First-principles data

trigonal C2 Si1 W1 (#156), (11-20) facet, 6.2 Å thick film by optB86b-vdW -> electron affinity χ 4.74 eV
rhombohedral scandium oxide (Sc2O3) (#167), (10-11) facet, 8.9 Å thick film by DFT (PBE) -> electron affinity χ 2.17 eV
antifluorite Rb2Se (Fm-3m), (110) surface, 5.7 Å film by DFT (PBE) -> electron affinity χ 1.59 eV
tetragonal Ge1 O4 Zr1 (#88), (001) facet, 7.9 Å thick film by vdW-DF-cx -> electron affinity χ 3.51 eV
trigonal C1 Ge1 Si2 (#156), (11-20) facet, 6.8 Å thick film by r2SCAN meta-GGA -> electron affinity χ 4.37 eV
orthorhombic ordered Sn0.5Ge0.5Se (#26), atomically thin sheet, 1 monolayer by DFT-LDA (remark: doubtful) -> electron affinity χ 4.03 eV
hexagonal tungsten sulfide (WS2) (#194), atomically thin sheet, 2 ML by DFT-LDA -> electron affinity χ 4.21 eV; vs measured: WS2 (R3m): electron affinity 3.62 eV (film, 1 layer, inverse photoemission with UPS)
monoclinic lanthanum scandium indium oxide (La2ScInO6) (#14), (010) facet, 8.8 Å thick film by WC -> electron affinity χ 2.78 eV
trigonal calcium magnesium telluride (CaMgTe2) (#156), (11-20) facet, 9.5 Å thick film by HSE06 hybrid DFT -> electron affinity χ 2.68 eV
corundum-type In2O3 (#167), (0001) facet, 4.9 Å thick film by DFT (PBEsol) -> electron affinity χ 4.48 eV; vs measured: In2O3 (Ia-3): electron affinity 4.5 eV
tetragonal ordered InP0.8Sb0.2 (#119), (100) facet, 8.5 Å thick film by optB88-vdW -> electron affinity χ 4.14 eV
Sn3S2Se4 (C2/m), sheet, 1 layer by HSE06@PBE -> electron affinity χ 4.96 eV
molybdenum sulfide (MoS2), atomically thin sheet by DFT-LDA -> electron affinity χ 4.56 eV
tetragonal gold bromide (AuBr) (#138), atomically thin sheet, 3 ML by r²SCAN+D3(BJ) -> electron affinity χ 3.54 eV
2H-WTe2 (P63/mmc), sheet, 1 layer by rev-vdW-DF2 -> electron affinity χ 3.79 eV
rhombohedral indium gallium oxide (InGaO3) (#148), (0001) facet, 4.7 Å thick film by DFT-LDA -> electron affinity χ 4.25 eV
B1 SrSe, (110) facet, 11.0 Å thick film by DFT (PBEsol) -> electron affinity χ 2.39 eV; vs measured: SrSe (Fm-3m): electron affinity 1.77 eV (temperature dependence of conductivity and thermionic emission)
Hf2 S3 Se3 Zr1, atomically thin sheet by PBE0@PBE -> electron affinity χ 4.27 eV
β-TaNO (P21/c), (001) surface, 7.7 Å film by r2SCAN meta-GGA -> electron affinity χ 4.98 eV
tetragonal ordered ZnSe0.8Te0.2 (#119), (100) facet, 8.3 Å thick film by DFT (PBE) -> electron affinity χ 3.84 eV
rhombohedral C1 Ge1 Si1 Sn1 (#160), (11-20) facet, 3.7 Å thick film by DFT (PBEsol) -> electron affinity χ 4.12 eV
scandium gallium nitride (Sc2GaN3), thin film exposing the (10-10) face, thickness ≈ 8 Å, indexed as {211} in the underlying cubic cell, Bi substituted for the outermost Sc by DFT (PBEsol) -> electron affinity χ 4.08 eV
AlB3P2As2 (R3m), (11-20) surface, 8.5 Å film by PBE+D3(BJ) -> electron affinity χ 4.60 eV
delta-GaSe (#186), atomically thin sheet, 2 ML by DFT-LDA -> electron affinity χ 4.16 eV; vs measured: GaSe (phase not stated): electron affinity 3.35 eV